α-GaN, (10-10)-oriented surface, 5.6 Å thick film | GGA-PBE | electron affinity: 3.91 eV [lab value: electron affinity = 4.06 eV ((10-10) face, scanning tunnelling spectroscopy in vacuum)]
Ta3N5 (Cmcm), (001) surface, 5.2 Å film | DFT-LDA | electron affinity: 4.87 eV
As4 Ga3 In1 (Cm), (0 1 0)-oriented surface, 4.1 Å thick film | GGA-PBE | electron affinity: 3.64 eV
half-Heusler ScPdSb, (1 1 0)-oriented surface, 11.1 Å thick film | r²SCAN | electron affinity: 3.82 eV
alpha-SnO (P4/nmm), freestanding sheet, 5L | r2SCAN+rVV10 | electron affinity: 3.93 eV [lab value: SnO (P4/nmm): electron affinity = 3.8 eV (printed film about 4 nm thick, UPS)]
Al2O3, (0001) film, about 9 Å thick, with Sc for the outermost Al | GGA-PBEsol | electron affinity: 1.03 eV
Bi1 Sb1 Te3 (R3m), freestanding sheet, 3L | HSE06@PBE (remark: doubtful) | electron affinity: 4.17 eV
Si (C2/m), (001) surface, 17.4 Å film, hydrogen-capped | r²SCAN | electron affinity: 4.02 eV
Mg1 O3 Sn1 (C2/m), (0 0 1)-oriented surface, 12.0 Å thick film | GGA-PBE | electron affinity: 5.27 eV
HfO2 (Pca21), (100) surface, 10.4 Å film | HSE06@PBE | electron affinity: 2.34 eV [lab value: HfO2 (phase not stated): electron affinity = 2.7 eV]
CdP4 (P21/c), (010) surface, 7.7 Å film | HSE (remark: doubtful: the cells may differ in a second way, such as a distortion that only some of them made, so their differences needn't come from the stated change) | electron affinity: 4.00 eV
O4 Ti1 Zr1 (I-4m2), (1 0 0)-oriented surface, 7.8 Å thick film | GGA-PBE | electron affinity: 3.82 eV
Al1 Ga1 P2 (Pmn2_1), (1 0 0)-oriented surface, 5.8 Å thick film | rSCAN | electron affinity: 4.59 eV
Ge1 S8 Sn3 (P2/m), freestanding sheet, 2L | rev-vdW-DF2 | electron affinity: 5.63 eV
HgZnO2 (P3m1), (11-20) surface, 10.0 Å film | PBE+D3 | electron affinity: 5.09 eV
InP, (110) film, about 10 Å thick | AM05 | electron affinity: 4.05 eV